Simulation summary

Task: estimate the HSE06+D3(BJ) result for a 2D sheet of SbSe (C2/m) (2 monolayers) (remark: doubtful).
Answer: computed VBM–CBM gap 0.28 eV

Q: What does HSE06 hybrid DFT give for the YLaBC2(100) surface (I4mm) (11.2 Å thick layer)?
A: The computed VBM–CBM gap is 0.00 eV.

Q: What does GGA-PBEsol give for the (010) surface of GaTaO4 (Pbcn) (11.6 Å film)?
A: The computed VBM–CBM gap is 3.15 eV.
Experiment gives bulk GaTaO4 (P2/c) a band gap of 4.61 eV (powder, diffuse reflectance).

Task: estimate the HISS result for a sheet of AgHS (Aem2) (1 layer).
Answer: computed VBM–CBM gap 3.15 eV